RbPb2P5O15 (Pc): theory against experiment

### Volume
| source | value | notes |
|---|---|---|
| DFT (r2SCAN) | 14.33 Å³/atom | calculated |
| expt. | 14.37 Å³/atom | 296 K, diffraction |